First-principles data

Crystal; Space group; Case; Method; Remark; Result; lab value
Hf2MnIr; P4/mmm; -; PET-OMat-S (machine-learned potential); -; min. optical phonon freq. at Γ (imag. as negative) 91.76 1/cm; -
Ni2PtAuBi6; Pm; -; MACE-MPA-0 (machine-learned potential); -; B0 53 GPa; -
IrPtSi; F-43m; -; rev-vdW-DF2; -; near-Fermi-level density of states (DOS, window half-width ≈ 0.4 eV) 0.323 states/eV per atom; -
La2CrO6; C2/c; -; DD-r²SCANH; -; "calculated maximum gap around the Fermi energy 4.241 eV; calculated gap between the highest occupied and lowest unoccupied levels 4.241 eV"; band gap 2.39 eV (powder, diffuse reflectance absorption edge)
TaWMo2; -; film with its surfaces parallel to the (010) planes, ~9 Å thick, indexed on the ordered crystal's axes; DFT (r2SCAN); -; near-Fermi-level density of states (DOS, window half-width ≈ 0.2 eV) 0.696 states/eV per atom; -
V2MoFe; Fm-3m; -; PET-OMat-S (machine-learned potential); -; "VRH shear modulus G 97.21 GPa; polycrystalline Young's modulus (Hill) 251.8 GPa; single-crystal elastic constant C11 379.8 GPa; single-crystal elastic constant C12 117.4 GPa; single-crystal elastic constant C44 79.41 GPa; polycrystalline Poisson's ratio ν (Hill average) 0.295"; -
Nb2VW; P4/mmm; Mn-for-vanadium substitution (Mn_{V}), substitution level 1/8; DFT (r2SCAN); "not the ground state; doubtful"; "cell parameter a 4.513 Å; unit cell dimension c 3.189 Å; avg. dopant–NN distance (8 neighbors) 2.726 Å; volume change per atom -0.528 %"; -
Ag2Cu3NiSn2; Pmm2; neutral Ni-on-Cu antisite (next to 4 Ag, 4 Cu and 4 Sn), 32-atom cell, from the pure elements; DFT (PBEsol); -; ΔEf -0.16 eV; -
molybdenum pentafluoride; C2/c; neutral Ar interstitial (Ar_{i}), calculated in a cell of 36 atoms; r²SCAN+rVV10; -; total spin magnetic moment of the cell 6 μB; -
CoPd3Ni4; I4/mmm; -; SOGGA; -; "near-Fermi-level density of states (DOS, window half-width ≈ 0.2 eV) 1.434 states/eV per atom; spin polarisation in the vicinity of the Fermi level -73.27 %; largest local spin magnetic moment μ_spin 1.956 μB"; -
BaCaCuBiO5; P4mm; -; rev-vdW-DF2+U; -; "near-Fermi-level density of states (DOS, window half-width ≈ 0.4 eV) 0.234 states/eV per atom; spin polarisation in the vicinity of the Fermi level -4.55 %; largest local spin magnetic moment μ_spin 0.043 μB"; -
Pt4S3Te5; P3m1; neutral S vacancy (site 2 of 3), 36-atom cell, from the pure elements; r²SCAN+rVV10; -; ΔEf 1.69 eV; -
HfTiMnRh; P4mm; -; PET-OMat-S (machine-learned potential); -; B0 176 GPa; -
MgZrSc5Sn; Amm2; -; AM05; -; calculated energy band gap 0.00 eV; -
Sc3ZrPd12; P4/mmm; Ta substituting for Sc (site 2 of 2), 1 in 6; BEEF-vdW; -; near-Fermi-level density of states (DOS, window half-width ≈ 0.4 eV) 0.358 states/eV per atom; -
La5Cu4Zn; P4/mmm; (101) surface, 10.6-Å-thick slab; hybrid DFT (HSE06); doubtful: it includes the strain energy of another functional's geometry; E_surf 1.05 J m⁻²; -